Computed values

Within MACE-MPA-0+D3(BJ) (machine-learned potential), In2SnSi3O11 (space group P1) is found to have a lowest q = 0 optical phonon frequency ν_opt (minus sign if imaginary) of 88.59 cm^-1.
Mn2Fe3Pt3 (space group No. 160) (external pressure of 12 GPa) was studied in GGA-PBEsol (remark: doubtful: the cells may be in different spin or electronic states, so their differences needn't come from the stated change), where its mean atomic volume equals 12.1 Å^3/atom.
Within r²SCAN, MgCd3SeTe3 (space group No. 38) is found to have a formation energy per atom of -0.72 eV atom⁻¹.
L12 TiPd3 (under biaxial strain of -1.2% in the (111) plane) was studied in optB88-vdW (remark: doubtful: the average over energy may be far from the value at the Fermi level itself, and can even change the other way), where its electronic density of states near the Fermi level (within about 0.2 eV) equals 0.594 states/eV per atom and its average Fermi velocity equals 2.111 10⁵ m/s.
Within GGA-PBEsol, RbCuGeF6 (space group No. 149) is found to have a conduction-band effective mass of 0.68 m_0.
Al3B2Sb3As2 (space group R3m) was studied in M05 (remark: doubtful: the k-mesh, or the interpolation on it, may be too coarse), where its calculated lowest direct bandgap equals 0.828 eV.
Within r²SCAN, TaMoNiAl (space group No. 216) is found to have an electronic density of states near the Fermi level (within about 0.2 eV) of 0.343 states/eV per atom and an average Fermi velocity of 2.244 10⁵ m/s.
Cr4ZrSe8 (space group No. 164) (under biaxial strain of +0.75% in the (0001) plane) was studied in SevenNet-0 (machine-learned potential), where its mean atomic volume equals 21.6 Å^3/atom.
MoReS2Te2 (space group No. 8) was studied in rVV10, where its formation energy per atom equals -0.35 eV atom⁻¹.
Y2C (space group R-3m) was studied in MS0, where its mean atomic volume equals 23.2 Å^3/atom. When it is measured, the volume is 22.71 Å³/atom (diffraction).
Within HSE, Sc8AsP3Te4 (space group No. 166) (in the Sc8AsP3Se4 lattice) is found to have a calculated electronic band gap of 0.00 eV.
Within HISS, Ru6PtNi2 (space group No. 164) (in the Fe6PtNi2 lattice) (remark: doubtful: it relaxed to a cell whose proportions differ from the given one's by over 8%) is found to have a calculated electronic band gap of 0.00 eV.
Cd4GeSiO8 (space group No. 10) (+2.4% biaxial strain parallel to (010), zero out-of-plane strain) was studied in GW (G0W0 from PBE), where its calculated electronic band gap equals 1.31 eV.
Within GGA-PBEsol, Rb2K2AgAuSb2 (space group No. 6) is found to have a calculated lowest direct bandgap of 1.139 eV.
Within Stillinger-Weber (force field), Cd2HgZnTe4 (space group No. 6) is found to have a bulk modulus B of 45 GPa.
Within r²SCAN, CoPdAu2Sn4 (space group No. 12) (under biaxial strain of -1.6% in the (100) plane) is found to have an electronic density of states near the Fermi level (within about 0.2 eV) of 0.494 states/eV per atom, a strain energy of 6.075 meV per atom and an average in-plane normal stress (+ tensile, − compressive) of -2.916 GPa.